Formula	Space group	Case	Functional	Result	lab value
Ba2LaO6Ta	R-3, rhombohedral	-	DFT-PBEsol	ρ 7.175 g/cm³; ⟨d_NN⟩ 2.179 Å; a-axis lattice constant 6.137 Å; unit-cell parameter c 14.70 Å; average La-site bond length (6 nearest neighbors) 2.373 Å	-
AlNa2O4V	C2/m, monoclinic	magnetic moments reversed on every other (010) plane	DFT-PBE	ρ 3.816 g/cm³; ⟨d_NN⟩ 2.072 Å	-
KO6RbTa2	Amm2, orthorhombic	-	DFT-PBEsol	ρ 7.505 g/cm³; ⟨d_NN⟩ 2.159 Å; a-axis lattice constant 4.008 Å; unit cell dimension b 8.018 Å; unit-cell parameter c 8.020 Å; average Ta-site bond length (5 nearest neighbors) 2.000 Å	-
AuO6PZr2	P4/mmm, tetragonal	-	DFT-PBEsol	ρ 6.469 g/cm³; ⟨d_NN⟩ 2.168 Å; a-axis lattice constant 3.957 Å; unit-cell parameter c 8.303 Å; average P-site bond length (12 nearest neighbors) 2.608 Å	-
YAlO3 (yttrium orthoaluminate)	C2/m, monoclinic	-	DFT-PBE	ρ 4.508 g/cm³; ⟨d_NN⟩ 1.978 Å; a-axis lattice constant 11.39 Å; unit cell dimension b 3.187 Å; unit-cell parameter c 6.873 Å; interaxial angle β in the conventional cell 104.6 °	YAlO3 (perovskite, Pnma): density 5.37 g/cm³ (single crystal)
ordered Sn0.25Si0.75	P3m1, trigonal	-	DFT-PBEsol	ρ 3.619 g/cm³; ⟨d_NN⟩ 2.418 Å; a-axis lattice constant 4.015 Å; unit-cell parameter c 6.671 Å; average Sn-site bond length (4 nearest neighbors) 2.542 Å	-
MoS3SeTa	P3m1, trigonal	-	PBE+D3(BJ)	ρ 6.720 g/cm³; ⟨d_NN⟩ 2.454 Å; a-axis lattice constant 3.259 Å; unit-cell parameter c 12.14 Å; average Mo-site bond length (6 nearest neighbors) 2.472 Å	-
TiZr2O6	P-3m1	-	DFT-PBE	ρ 5.676 g/cm³; ⟨d_NN⟩ 2.129 Å; a-axis lattice constant 3.579 Å; unit-cell parameter c 8.605 Å; average Ti-site bond length (8 nearest neighbors) 2.125 Å	-
GeSc2Te4	I-4m2, tetragonal	-	DFT-PBEsol	ρ 5.717 g/cm³; ⟨d_NN⟩ 2.881 Å; a-axis lattice constant 5.822 Å; unit-cell parameter c 11.53 Å; average Sc-site bond length (6 nearest neighbors) 2.900 Å	-
CuRbS4Y2	Cmcm, orthorhombic	-	DFT-PBEsol	ρ 4.190 g/cm³; ⟨d_NN⟩ 2.566 Å; a-axis lattice constant 3.922 Å; unit cell dimension b 13.56 Å; unit-cell parameter c 13.56 Å; average Rb-site bond length (6 nearest neighbors) 3.225 Å	-
defect chalcopyrite mercury thiogallate	-	-	DFT-r2SCAN	ρ 4.857 g/cm³; ⟨d_NN⟩ 2.327 Å; a-axis lattice constant 5.586 Å; unit-cell parameter c 10.26 Å; average S-site bond length (3 nearest neighbors) 2.379 Å	density 5 g/cm³ (defect chalcopyrite), a = 5.507, c = 10.23 Å (defect chalcopyrite, 298 K)
IrNiSi	P6_3/mmc, hexagonal	-	DFT-PBEsol	ρ 12.88 g/cm³; ⟨d_NN⟩ 2.391 Å; a-axis lattice constant 3.928 Å; unit-cell parameter c 5.381 Å; average Ir-site bond length (14 nearest neighbors) 2.645 Å	-
CuINZn	R3m, rhombohedral	-	DFT-r2SCAN	ρ 6.587 g/cm³; ⟨d_NN⟩ 2.301 Å; a-axis lattice constant 3.393 Å; unit-cell parameter c 20.47 Å; average Cu-site bond length (3 nearest neighbors) 2.283 Å	-
B2 HfRu	-	-	DFT-PBEsol	ρ 14.03 g/cm³; ⟨d_NN⟩ 2.780 Å; a-axis lattice constant 3.210 Å; average Hf-site bond length (8 nearest neighbors) 2.780 Å	a = 3.233 Å (diffraction)
CaMgS2	R-3m	-	DFT-PBEsol	ρ 2.695 g/cm³; ⟨d_NN⟩ 2.670 Å; a-axis lattice constant 3.828 Å; unit-cell parameter c 18.71 Å; average Ca-site bond length (6 nearest neighbors) 2.781 Å	-
RuCo8Ni	P3m1	-	DFT-PBEsol	ρ 9.764 g/cm³; ⟨d_NN⟩ 2.432 Å; a-axis lattice constant 2.500 Å; unit-cell parameter c 19.84 Å; average Ru-site bond length (12 nearest neighbors) 2.517 Å	-
Li2Se2Ta	P-4m2, tetragonal	-	DFT-PBEsol	ρ 5.910 g/cm³; ⟨d_NN⟩ 2.553 Å; a-axis lattice constant 3.830 Å; unit-cell parameter c 6.757 Å; average Ta-site bond length (4 nearest neighbors) 2.552 Å	-
C2HfN2W3	Pmm2, orthorhombic	-	DFT-PBEsol	ρ 15.31 g/cm³; ⟨d_NN⟩ 2.136 Å; a-axis lattice constant 3.090 Å; unit cell dimension b 4.313 Å; unit-cell parameter c 6.365 Å; average W-site bond length (6 nearest neighbors) 2.201 Å	-
As2B2GaP	P3m1, trigonal	-	DFT-PBEsol	ρ 4.833 g/cm³; ⟨d_NN⟩ 2.118 Å; a-axis lattice constant 3.495 Å; unit-cell parameter c 8.839 Å; average B-site bond length (4 nearest neighbors) 2.102 Å	-
BGaSb2	P3m1, trigonal	-	DFT-PBEsol	ρ 5.882 g/cm³; ⟨d_NN⟩ 2.380 Å; a-axis lattice constant 3.970 Å; unit-cell parameter c 6.702 Å; average B-site bond length (4 nearest neighbors) 2.368 Å	-
CN3Zr4	Pm-3m, cubic	(001) biaxial strain, ε = +1.2%	DFT-PBEsol	ρ 7.094 g/cm³; ⟨d_NN⟩ 2.281 Å; shortest bond length from C to its first coordination sphere 2.281 Å; distance from carbon to the furthest atom in its first coordination sphere 2.318 Å; out-of-plane strain normal to (001) -0.422 %	-
Al4CdMgO8	F-43m, cubic	-	DFT-PBEsol	ρ 4.390 g/cm³; ⟨d_NN⟩ 1.944 Å; a-axis lattice constant 8.261 Å; average Mg-site bond length (4 nearest neighbors) 1.991 Å	-
Ru2Cu	P4/mmm	-	DFT-PBE	ρ 9.454 g/cm³; ⟨d_NN⟩ 2.495 Å; a-axis lattice constant 4.317 Å; unit-cell parameter c 2.504 Å; average Ru-site bond length (4 nearest neighbors) 2.495 Å	-
Cr3P	I-42m, tetragonal	-	DFT-PBEsol	ρ 6.984 g/cm³; ⟨d_NN⟩ 2.274 Å; a-axis lattice constant 8.948 Å; unit-cell parameter c 4.441 Å; mean first-shell distance at the Cr site 2.612 Å	Cr3P (tetragonal, I-4): density 6.1 g/cm³
ordered Ge0.5Si0.5O2	Imm2, orthorhombic	-	DFT-PBEsol	ρ 5.233 g/cm³; ⟨d_NN⟩ 1.809 Å; a-axis lattice constant 6.106 Å; unit cell dimension b 6.128 Å; unit-cell parameter c 11.17 Å	-
As2GePb	R3m, rhombohedral	-	PBE+D3(BJ)	ρ 5.946 g/cm³; ⟨d_NN⟩ 2.528 Å; a-axis lattice constant 3.978 Å; unit-cell parameter c 26.27 Å; average Ge-site bond length (4 nearest neighbors) 2.507 Å	-
B2 TiZn	-	-	DFT-PBE	ρ 6.043 g/cm³; ⟨d_NN⟩ 2.724 Å; a-axis lattice constant 3.145 Å; average Zn-site bond length (8 nearest neighbors) 2.724 Å	a = 3.146 Å (B2 (CsCl type))
InYAl4N6	Cm	-	DFT-PBEsol	ρ 4.459 g/cm³; ⟨d_NN⟩ 1.942 Å; a-axis lattice constant 11.76 Å; unit cell dimension b 3.268 Å; unit-cell parameter c 7.863 Å; interaxial angle β in the conventional cell 102.9 °	-
CaCd5O6	P-62m, hexagonal	-	DFT-PBEsol	ρ 6.323 g/cm³; ⟨d_NN⟩ 2.225 Å; a-axis lattice constant 6.688 Å; unit-cell parameter c 4.734 Å; average Ca-site bond length (4 nearest neighbors) 2.280 Å	-
Nb2O10SbTa	Pm, monoclinic	-	DFT-r2SCAN	ρ 5.562 g/cm³; a-axis lattice constant 3.874 Å; unit cell dimension b 3.844 Å; unit-cell parameter c 13.00 Å; interaxial angle β in the conventional cell 90.09 °; average Sb-site bond length (5 nearest neighbors) 1.955 Å	-
Ti (titanium)	Im-3m, cubic	-	DFT-PBE	ρ 4.604 g/cm³; ⟨d_NN⟩ 2.820 Å; a-axis lattice constant 3.256 Å; average Ti-site bond length (8 nearest neighbors) 2.820 Å	density 4.35 g/cm³ (β, bcc, high-temperature phase), a = 3.32 Å (β, bcc, above 880 C)
Ni3N4	Fd-3m	-	DFT-PBEsol	ρ 6.292 g/cm³; ⟨d_NN⟩ 1.840 Å; a-axis lattice constant 7.884 Å; average N-site bond length (4 nearest neighbors) 1.887 Å	-